{"compound": "trigonal CeO3Sr", "space_group": "P3m1, trigonal", "system": "-1% biaxial strain in the (0001) plane", "method": "DFT (PBE)", "static k value": 26}
{"compound": "cubic La2O6TiV", "space_group": "Fm-3m, cubic", "method": "PBEsol+U", "DOS near E_F (about ±0.2 eV) [states/eV per atom]": 0.131, "degree of spin polarisation around E_F [%]": 70.19, "largest single-site spin moment (m_max) [μB]": 2.271}
{"compound": "Cd2PI", "space_group": "R3m", "system": "-0.5% biaxial strain in the (0001) plane", "method": "PET-OMat-S+D3(BJ) (machine-learned potential)", "cell volume per atom [A^3/atom]": 31}
{"compound": "monoclinic AgLiMgTe2", "space_group": "C2/m, monoclinic", "method": "DFT (PBE)", "DOS near E_F (about ±0.2 eV) [states/eV per atom]": 0.290}
{"compound": "NiFeO3", "space_group": "R32", "method": "DFT (PBE)", "remark": "doubtful", "lattice constant c [Å]": 13.40}
{"compound": "Ga8Se7S", "space_group": "Cm", "system": "+0.75% shear strain between [100] and [010]", "method": "PBE+D3(BJ)", "mean nearest-neighbour distance [Å]": 2.444, "minimum first-shell distance around Ga [Å]": 2.379, "distance from gallium to the furthest atom in its first coordination sphere [Å]": 2.491}
{"compound": "cubic NaNbS6Sr2", "space_group": "Fm-3m, cubic", "method": "PW91", "DOS near E_F (about ±0.2 eV) [states/eV per atom]": 0.783}
{"compound": "HfCl4", "space_group": "P2/c", "method": "HSE06@PBE", "calculated E_g (direct) [eV]": 5.408}
{"compound": "orthorhombic CdHg2MgTe4", "space_group": "Pmm2, orthorhombic", "method": "DFT (r2SCAN)", "calculated E_g [eV]": 0.6}
{"compound": "tetragonal O3RuSr", "space_group": "I4/mcm, tetragonal", "method": "DFT (LDA)", "DOS near E_F (about ±0.2 eV) [states/eV per atom]": 0.706, "degree of spin polarisation around E_F [%]": -13.32, "largest single-site spin moment (m_max) [μB]": 0.833, "observed": "O3RuSr (Pnma): ordered moment 1.4 μB (for Ru, neutron powder diffraction)"}
{"compound": "cubic B6Ce", "space_group": "Pm-3m, cubic", "system": "+1% uniaxial strain along [111], other dimensions held", "method": "SevenNet-l3i5 (machine-learned potential)", "energy difference ΔE with respect to the unstrained lattice [meV per atom]": 0.773, "uniaxial stress σ (positive in tension) [GPa]": 2.465}
{"compound": "AlN", "space_group": "Fm-3m", "system": "at 1.5 GPa", "method": "DFT (PBE)", "cell volume per atom [A^3/atom]": 8, "observed": "AlN (P63mc) at ambient pressure: volume 10.43 Å³/atom (diffraction)"}
{"compound": "paraelectric PS3Sn", "method": "PBE0@PBE", "calculated E_g (direct) [eV]": 3.280}
{"compound": "tetragonal BaO6PbZr2", "space_group": "P4/mmm, tetragonal", "system": "-3% uniaxial strain along [110]", "method": "PET-OMAD-S (machine-learned potential)", "cell volume per atom [A^3/atom]": 14}
{"compound": "tetragonal GaN2Sc", "space_group": "P4/mmm, tetragonal", "system": "+4.5% biaxial strain in the (001) plane, other dimensions held", "method": "DFT (PBE)", "mean nearest-neighbour distance [Å]": 2.219, "minimum first-shell distance around Sc [Å]": 2.219, "distance from scandium to the furthest atom in its first coordination sphere [Å]": 2.302}
{"compound": "δ-NW", "space_group": "P-6m2, hexagonal", "method": "PET-MAD-S 1.6 (machine-learned potential)", "arithmetic mean of the Voigt and Reuss shear moduli [GPa]": 133.8, "VRH-averaged elastic modulus E [GPa]": 356.2, "C11 [GPa]": 556.0, "C12 [GPa]": 207.9, "C13 [GPa]": 251.5, "C33 [GPa]": 633.6, "observed": "NW (phase not stated): Young's modulus 390 GPa (single crystal)"}